Calculated properties

AsPO₅ (P2₁2₁2₁) by HSE06 hybrid DFT -> theoretical smallest valence-to-conduction band separation at the same k-point 4.57 eV
Ba4SiBr4 (C2/m) by HSE06 hybrid DFT -> theoretical smallest valence-to-conduction band separation at the same k-point 0.99 eV, crystallographic density Dx 3.73 g/cc, energy relative to the most stable decomposition products 2 meV/atom
ZnGa2GeN4 (I-42m) by HSE06 hybrid DFT -> theoretical smallest valence-to-conduction band separation at the same k-point 3.04 eV; vs experiment: ZnGa2GeN4 (alloy, P63mc): band gap = 3.02 eV
SiS (Pnma) by HSE06 hybrid DFT -> theoretical smallest valence-to-conduction band separation at the same k-point 1.39 eV
InAl₃As₄ (P-43m) by HSEsol -> theoretical smallest valence-to-conduction band separation at the same k-point 2.09 eV, theoretical band gap including spin-orbit coupling 1.96 eV, crystallographic density Dx 4.35 g/cc, energy relative to the most stable decomposition products 9 meV/atom
scheelite-type BaWO₄ (I4₁/a) by r2SCAN0 -> theoretical smallest valence-to-conduction band separation at the same k-point 7.63 eV, crystallographic density Dx 6.40 g/cc, energy relative to the most stable decomposition products -92 meV/atom; vs experiment: density = 6.4 g/cm³ (tetragonal)
Ba₂VN₃ (Cmce) by HSE06 hybrid DFT -> theoretical smallest valence-to-conduction band separation at the same k-point 2.44 eV, theoretical band gap including spin-orbit coupling 2.44 eV
RbAuS3 (C2/c) by HSE06 hybrid DFT -> theoretical smallest valence-to-conduction band separation at the same k-point 2.95 eV
Rb₂MnCl₆ (Fm-3m) by HSE06 hybrid DFT -> theoretical smallest valence-to-conduction band separation at the same k-point 2.21 eV, theoretical band gap including spin-orbit coupling 2.16 eV
In₃GaO₆ (R-3) by HSE06 hybrid DFT -> theoretical smallest valence-to-conduction band separation at the same k-point 3.08 eV, theoretical band gap including spin-orbit coupling 3.00 eV
AcFeO₃ (Pm-3m) by r2SCAN+U -> theoretical smallest valence-to-conduction band separation at the same k-point 2.88 eV
Mg₂Cd₃Se₅ (I-4m2) by HSE06 hybrid DFT -> theoretical smallest valence-to-conduction band separation at the same k-point 2.19 eV, crystallographic density Dx 4.64 g/cc, energy relative to the most stable decomposition products 4 meV/atom
SrO2 (I4/mmm) by r2SCANh -> theoretical smallest valence-to-conduction band separation at the same k-point 4.33 eV, theoretical band gap including spin-orbit coupling 4.32 eV, crystallographic density Dx 4.79 g/cc, energy relative to the most stable decomposition products 7 meV/atom; vs experiment: density = 4.78 g/cm³
KTbZnTe3 (Cmcm) by HSE06 hybrid DFT (remark: 4f levels left out) -> theoretical smallest valence-to-conduction band separation at the same k-point 2.08 eV
Ba₃Lu₄O₉ (R3) by HSE06 hybrid DFT -> theoretical smallest valence-to-conduction band separation at the same k-point 5.07 eV, theoretical band gap including spin-orbit coupling 5.04 eV, crystallographic density Dx 8.03 g/cc, energy relative to the most stable decomposition products -9 meV/atom; vs experiment: band gap = 5.64 eV (powder, diffuse reflectance)
AlGeP (P3m1) by HSE06 hybrid DFT -> theoretical smallest valence-to-conduction band separation at the same k-point 1.75 eV, theoretical band gap including spin-orbit coupling 1.18 eV, crystallographic density Dx 3.38 g/cc, energy relative to the most stable decomposition products 63 meV/atom